Ni3Pt4Fe [I4/mmm, #139] by PET-OMat-S (machine-learned potential) (remark: without LO-TO splitting) => maximum zone-center phonon frequency (no LO-TO splitting) 247 cm^-1
Cu2CrV6Ti6 [Fmmm, #69] by r²SCAN => volume per atom 14 Å^3/atom
CuAg3F8 [R-3m, #166], neutral vacancy on the fluorine sublattice (V_F) (2-fold site), 24 atoms per supercell by r²SCAN => average outward movement of the atoms coordinating the defect site -0.012 Å, max. displacement of host atoms 0.221 Å
gamma-Fe, aluminum substitutional (Al_Fe), site fraction 1/27 by HSE06 => DOS within ~0.4 eV of EF 0.554 states/eV per atom, degree of spin polarisation around EF -51.37 %, total spin moment per cell 77.73 μ_B, maximum spin magnetic moment on a single atom 3.147 μ_B
Rb2LiAlF6 [P-3m1] by HSE06 => calculated widest DOS gap near the Fermi level EF 9.426 eV, calculated E_gap (HOMO-LUMO) 9.426 eV
Zn2Cd3Se2Te3 (100) surface [Imm2, #44], 8.7 Å thick by HSE06 => ⟨dNN⟩ 2.609 Å, slab thickness between the outermost nuclei 7.635 Å, minimum atomic pair distance r_min 2.418 Å
α-FeSi2, platinum substituting for silicon (Pt_Si), site fraction 1/16 by r²SCAN => DOS within ~0.4 eV of EF 0.297 states/eV per atom
A15 PtNb3, yttrium substituting for platinum (Y_Pt), site fraction 1/8 by r2SCAN+D3(BJ)-ATM => substitutional energy 3.9 eV
Zn2PBr [I-42d], neutral Br-on-P antisite, 32-atom cell, from the pure elements by r²SCAN => formation enthalpy 3.0 eV
Co4YBaP4 (101) surface [P4/mmm, #123], 3.5 Å thick by PET-OMat-S (machine-learned potential) => surface formation energy 1.1 J m⁻²
TaMo2ReSe8 [Pmm2], neutral Mo vacancy (site 1 of 2), 24-atom cell, from the pure elements by HSE06 (remark: doubtful: it includes the strain energy of another functional's geometry) => formation enthalpy 4.4 eV
rhombohedral GaLaO3 [R-3c, #167], arsenic substituting for gallium (As_Ga), site fraction 1/6 by DSH => calculated widest DOS gap near the Fermi level EF 3.640 eV, calculated E_gap (HOMO-LUMO) 3.640 eV; vs experimental value: undoped GaLaO3 (Pnma): band gap 4.4 eV
Al7AgCa2 [C222, #21] by EV93 => DOS within ~0.4 eV of EF 0.270 states/eV per atom
Al6PtCoNb4 [P-3m1, #164] by MS-PBEl (remark: doubtful: it includes the strain energy of another functional's geometry) => ΔH_mix relative to Nb2CoAl3 (P63/mmc) and Nb2PtAl3 (P63/mmc) -1.912 meV per atom
Bi2Mn2Ba (100) surface [I4/mmm, #139], 6.8 Å thick by HSE12 (remark: not the ground state) => net magnetic moment μ 1.7 Bohr magnetons per atom
AuNb5 (100) surface [Cmmm, #65], 4.6 Å thick by GGA-PBEsol => surface formation energy 2.3 J m⁻²